TmIr (Pm-3m): theory against experiment

Volume
- expt.: 18.85 Å³/atom (diffraction)
- calculated, r2SCAN: 18.9 Å³/atom